Computed values

Calculations on Ta2O5 (Cmmm) (-2% biaxial strain in the (100) plane) with PBEsol yield a computed smallest direct gap of 2.629 eV. Experimentally, unstrained Ta2O5 (Amm2) has a band gap of 4.0 eV (powder, diffuse reflectance).
With PBE0, we obtain for PbSnSe2 (Pmm2) (remark: doubtful) a computed smallest direct gap of 0.998 eV.
Calculations on SnF2 (Fm-3m) with WC yield a computed smallest direct gap of 3.343 eV.
Calculations on ordered Mg0.25Cd0.5Zn0.25S (P3m1) with LDA yield a computed smallest direct gap of 1.346 eV.